Ba2Pd4BiAs3 (space group I4mm) by DFT-r2SCAN -> a 6.281 Å, unit cell dimension c 12.07 Å
calcite-type CCoO3 by DFT-r2SCAN (remark: not the ground state) -> a 4.658 Å, unit cell dimension c 14.77 Å [lab value: a = 4.662, c = 14.963 Å (diffraction)]
RhAl3 (space group P4/mmm) by DFT-PBE -> a 2.853 Å, unit cell dimension c 7.547 Å
indium gallium aluminum arsenide (InGaAlAs3) (space group Pmm2) by DFT (LDA) -> a 4.070 Å, unit-cell edge length b 12.21 Å, unit cell dimension c 5.750 Å
ordered Cd0.5Zn0.5S (space group P3m1), manganese replacing zinc (MnZn) (site 1 of 2), 1-in-8 replacement by DFT-PBEsol -> a 3.949 Å, unit cell dimension c 13.07 Å, average distance from the impurity site to the 4 nearest atoms 2.394 Å, relative change in mean atomic volume 0.427 %
wurtzite SZn, arsenic replacing sulfur (AsS), 1-in-18 replacement by DFT-PBE -> a 3.845 Å, unit cell dimension c 6.350 Å, average distance from the impurity site to the 4 nearest atoms 2.420 Å, relative change in mean atomic volume 0.870 %
titanium nickel germanide (TiNiGe) (space group Pnma) by DFT-PBEsol -> a 6.179 Å, unit-cell edge length b 3.701 Å, unit cell dimension c 7.074 Å [lab value: a = 6.244, b = 3.747, c = 7.147 Å (powder, experimental cell quoted from ICSD 53862, on the paper's own axes)]
Cr3Si-type Nb3Pt by DFT-PBEsol -> a 5.127 Å [lab value: a = 5.153 Å]
InGaAsBi (space group R3m) by DFT-PBEsol -> a 4.390 Å, unit cell dimension c 21.46 Å
hafnium titanium nitride (HfTi6N7) (space group I4/mmm), sulfur replacing nitrogen (SN) (site 3 of 4), S doping level: 14.3% by DFT-r2SCAN -> a 3.049 Å, unit cell dimension c 33.03 Å, average distance from the impurity site to the 6 nearest atoms 2.592 Å, relative change in mean atomic volume 10.95 %
AlGa5N6 (space group P31m) by DFT-PBE -> a 5.547 Å, unit cell dimension c 5.211 Å, crystallographic density Dx 5.497 g/cm^3, avg. NN distance rNN 1.940 Å, minimum interatomic distance 1.904 Å
cuprostibite (Cu2Sb) by DFT-r2SCAN -> a 4.000 Å, unit cell dimension c 6.061 Å [lab value: a = 4.001, c = 6.103 Å (295 K, powder XRD)]
Sb, (0001)-cut slab, around 15 Å in thickness by DFT-PBEsol -> a 4.324 Å, avg. NN distance rNN 2.924 Å, thickness d from the bottommost to the topmost atom 12.65 Å
C2Ge2Si3Ta (space group Cm) by DFT-PBEsol -> a 9.909 Å, unit-cell edge length b 2.997 Å, unit cell dimension c 7.702 Å
gallium aluminum nitride (Ga2AlN3) (space group Cmc21), lead replacing aluminum (PbAl), 1-in-4 replacement by DFT-PBEsol -> a 3.212 Å, unit-cell edge length b 16.72 Å, unit cell dimension c 5.228 Å, average distance from the impurity site to the 4 nearest atoms 2.219 Å, relative change in mean atomic volume 5.786 %
ordered In0.5Al1.5O3 (space group R3), silicon replacing aluminum (SiAl) (site 2 of 3), 1-in-12 replacement by DFT-PBEsol -> a 4.981 Å, unit cell dimension c 13.23 Å, average distance from the impurity site to the 6 nearest atoms 1.842 Å, relative change in mean atomic volume 0.079 %
GeHfO8TiZr (space group Pm), nitrogen replacing oxygen (NO) (next to 1 Hf and 2 Ti), N doping level: 12.5% by DFT-PBEsol -> a 4.692 Å, unit-cell edge length b 3.109 Å, unit cell dimension c 9.419 Å, average distance from the impurity site to the 3 nearest atoms 2.068 Å, relative change in mean atomic volume 1.578 %
Ga2Se3 (space group P6122) by DFT-PBEsol -> a 6.687 Å, unit cell dimension c 19.15 Å, crystallographic density Dx 5.057 g/cm^3, avg. NN distance rNN 2.402 Å, minimum interatomic distance 2.369 Å
LaPd2Sb2 (space group P4/nmm) by DFT-r2SCAN -> a 4.696 Å, unit cell dimension c 10.42 Å, crystallographic density Dx 8.606 g/cm^3, avg. NN distance rNN 2.804 Å, minimum interatomic distance 2.605 Å [lab value: a = 4.568, c = 10.266 Å (polycrystal)]
rock-salt ScN (space group Fm-3m), Ba substituting for Sc, 1 in 16 by DFT-PBE -> a 4.601 Å, average distance from the impurity site to the 6 nearest atoms 2.504 Å, relative change in mean atomic volume 5.660 %
SeTeW (space group P-6m2) by PBE+D3(BJ) -> a 3.379 Å, unit cell dimension c 13.25 Å
alpha-C2La, boron replacing carbon (BC), 1-in-16 replacement by DFT-r2SCAN -> a 3.962 Å, unit cell dimension c 6.617 Å, average distance from the impurity site to its closest neighbour 1.400 Å, relative change in mean atomic volume 1.386 %
lead hafnium zirconium oxide (Pb2HfZrO6) (space group R3m) by DFT-PBE -> a 5.906 Å, unit cell dimension c 14.73 Å, crystallographic density Dx 8.735 g/cm^3, avg. NN distance rNN 2.126 Å, average distance from Pb to its 3 nearest neighbors 2.464 Å
TiAs (space group P63/mmc) by DFT-PBEsol -> a 3.598 Å, unit cell dimension c 11.97 Å, crystallographic density Dx 6.080 g/cm^3, avg. NN distance rNN 2.533 Å, minimum interatomic distance 2.505 Å [lab value: a = 3.64, c = 12.06 Å (powder)]
K9Te3H2F (space group P-3m1), Sb substituting for Te (site 2 of 2), 1 in 6 by DFT-PBEsol -> a 7.424 Å, unit cell dimension c 9.125 Å, average distance from the impurity site to the 12 nearest atoms 3.736 Å, relative change in mean atomic volume 0.672 %
cobalt sulfide (Co9S8) (space group I4/mmm), gallium replacing cobalt (GaCo) (6-fold site), 1-in-18 replacement by DFT-r2SCAN -> a 6.964 Å, unit cell dimension c 9.848 Å, average distance from the impurity site to the 6 nearest atoms 2.474 Å, relative change in mean atomic volume 4.077 %
ordered Si0.5Sn0.5 (space group Imm2) by DFT-PBE -> a 4.287 Å, unit-cell edge length b 7.423 Å, unit cell dimension c 7.388 Å
W2SeTe3 (space group Pm), Nb substituting for W (site 2 of 4), 25% Nb by r2SCAN+D3(BJ) -> a 6.356 Å, unit-cell edge length b 3.372 Å, average distance from the impurity site to the 8 nearest atoms 2.833 Å, relative change in mean atomic volume 0.664 %
Ag (space group Cmcm) by DFT-PBE -> a 2.936 Å, unit-cell edge length b 5.058 Å, unit cell dimension c 4.814 Å, crystallographic density Dx 10.02 g/cm^3, avg. NN distance rNN 2.924 Å, average distance from Ag to its 12 nearest neighbors 2.935 Å [lab value: Ag (Fm-3m): density 10.49 g/cm³ (at STP)]
B4C2La (space group Amm2), cerium replacing lanthanum (CeLa), 1-in-4 replacement by DFT-PBE -> a 3.956 Å, unit-cell edge length b 5.984 Å, unit cell dimension c 5.671 Å, average distance from the impurity site to the 24 nearest atoms 2.982 Å, relative change in mean atomic volume -0.654 %
RuGa3 intermetallic (space group P42/mnm) by DFT-PBEsol -> a 6.445 Å, unit cell dimension c 6.670 Å [lab value: a = 6.473, c = 6.706 Å (diffraction)]
ordered CdSe0.5Te0.5 (space group R3m) by DFT-PBE -> a 4.532 Å, unit cell dimension c 22.20 Å